Simulation summary

At the PBE0 level, brucite Mg(OH)2 (P-3m1) shows a static εr of 6.6. In the lab, it shows a static permittivity of 8.9 (brucite). At the HSE06+D3 level, RbPSe6 (Pca21) shows a calculated bandgap energy of 2.67 eV. At the r²SCANh level, hcp Hf (P63/mmc) shows a lattice constant a of 3.205 Å and a cell length c of 5.063 Å. In experiments on it, a = 3.19 Å (experimental value quoted from Kittel and Donohue). At the PBE+U level, CoNb2O6 (Pbcn) (remark: of the electrons alone, at long wavelengths) shows a refr. index of 2.40 and a n_max − n_min of 0.143. According to RPBE, spessartine (Mn3Al2Si3O12) has a cell volume per atom of 10.4 Å3/atom. As measured, it has a volume of 9.79 Å³/atom (261 K, diffraction). At the r²SCAN0 level, γ′-Fe4N (Pm-3m) shows an E_form of 0.00 eV per atom. Experiment gives Fe4N (Pm-3m) a formation enthalpy of -10.8 kJ/mol (298 K). At the r²SCANh level, C15 LaIr2 shows an E_form of -0.82 eV per atom. At the r²SCANh level, wurtzite CdSe (P63mc) shows a highest Γ-point phonon frequency including LO-TO splitting of 206 cm⁻¹. When it is measured, the zone-centre LO phonon is 217 cm⁻¹ (wurtzite). According to optB86b-vdW, ZnAl2O4 spinel (Fd-3m) (remark: without LO-TO splitting) has a highest-frequency Γ mode without LO–TO splitting of 752 cm⁻¹. When ZnAl2O4 (Fd-3m) is measured, the highest zone-centre phonon is 758 cm⁻¹ (single crystal, Raman). According to r²SCAN+rVV10, BaMnF4 (Cmc21) has a cell volume per atom of 15.5 Å3/atom. Experiment gives it a volume of 15.93 Å³/atom (255 K, diffraction). According to AM05, IrSi3 (P63mc) has a lattice constant a of 4.740 Å and a cell length c of 6.226 Å. When it is measured, a = 4.35, c = 6.63 Å (hexagonal). At the vdW-DF-cx level, magnesite (MgCO3) (R-3c) shows an E_form of -2.14 eV per atom. As measured, it has a formation enthalpy of -1095.8 kJ/mol (298 K). According to RPBE, BaFeSi4O10 (P4/ncc) has a calculated bandgap energy of 1.28 eV. At the BLYP level, BaCuSeF (P4/nmm) shows a cell volume per atom of 22.2 Å3/atom. According to revPBE, B1 LaTe has an E_form of -1.58 eV per atom. In the lab, it shows a formation enthalpy of -279.2 kJ/mol (298 K, Knudsen effusion mass spectrometry). At the r²SCAN+D4 level, CsCl-type CsI shows a longitudinal sound speed of 2.29 km s⁻¹, a shear sound velocity of 1.34 km s⁻¹ and a Debye characteristic temperature of 121 K. In experiments on it, the longitudinal speed of sound is 2.225 km/s (CsCl type, 286 K, Hill average from single-crystal constants, ultrasonic pulse), the transverse speed of sound is 1.276 km/s (CsCl type, 286 K, Hill average from single-crystal constants, ultrasonic pulse) and the Debye temperature is 114 K (from elastic constants). At the optB88-vdW level, A15 V3Si (Pm-3n) shows an E_form of -0.41 eV per atom. Measurements on V3Si (Pm-3n) find a formation enthalpy of -163 kJ/mol (give or take 0.018, at 298.15 K, by fluorine combustion calorimetry). At the r²SCAN+D4 level, crednerite (CuMnO2) (remark: in its own antiferromagnetic order) shows a magnetic moment of 0.00 μ_B/atom. At the BLYP level, magnetite (Fe3O4) shows a C33 of 218 GPa, a C44 of 65.4 GPa and a C66 of 65.4 GPa. Experimentally, it has a C44 of 95.5 GPa (magnetite, spinel, single crystal, 298 K). At the r²SCANh level, YCu2 (Imma) shows a cell volume per atom of 17.8 Å3/atom. As measured, it has a volume of 18.07 Å³/atom (diffraction). At the vdW-DF3-opt2 level, P2Se5 (P21/c) shows an E_form of 0.02 eV per atom. According to DFT (LDA), colquiriite-type LiSrAlF6 has a C33 of 111 GPa, a C44 of 50.8 GPa and a C66 of 33.0 GPa. At the RPA level, rock-salt NaBr (Fm-3m) (on the r2SCAN+rVV10 structure) shows a bulk elastic modulus of 24 GPa. Experimentally, it has a bulk modulus of 19 GPa (cubic, polycrystal, 293 K). According to revPBE, fluorite-type SrCl2 has a highest Γ-point phonon frequency including LO-TO splitting of 209 cm⁻¹ and a LO(Γ) frequency of 209 cm⁻¹. In the lab, it shows a zone-centre LO phonon of 223 cm⁻¹ (fluorite, single crystal, 300 K, infrared reflectivity). According to r²SCAN+rVV10 with independent particles and r²SCAN+rVV10's gap, at 589 nm, rock-salt BaS (Fm-3m) (on the r2SCAN+rVV10 structure) has a refr. index of 2.33 and a n_max − n_min of 0.000. Experiment gives it a refractive index of 2.16 (at 590 nm). At the vdW-DF3-opt2 level, CoGa2O4 (Imma) shows a cell volume per atom of 10.3 Å3/atom. At the RPBE level, cubic Laves phase LuAl2 (Fd-3m) shows a lattice constant a of 7.813 Å. When it is measured, a = 7.742 Å (powder XRD). According to B3LYP, NH4Cl (P-43m) has a bulk elastic modulus of 21 GPa. Measurements on NH4Cl (solid, Pm-3m) find a bulk modulus of 18.5 GPa (single crystal, 290 K, single-crystal elastic constants). According to HSE06+D3, KH3Se2O6 (Pbcn) has a lattice constant a of 15.882 Å, a b-axis length of 6.182 Å and a cell length c of 6.302 Å. At the RPBE level, chalcopyrite AgInTe2 shows a lattice constant a of 6.678 Å and a cell length c of 13.167 Å. In the lab, AgInTe2 (I-42d) shows a = 6.42, c = 12.59 Å (chalcopyrite, 298 K). At the r²SCAN+rVV10 level, PbTaSe2 (P-6m2) shows a magnetic moment of 0.00 μ_B/atom. At the G0W0@HSE06 level, rock-salt RbBr (Fm-3m) (on the r2SCAN+rVV10 structure) shows a calculated direct gap Eg^dir of 7.64 eV. In the lab, it shows a band gap of 7.2 eV.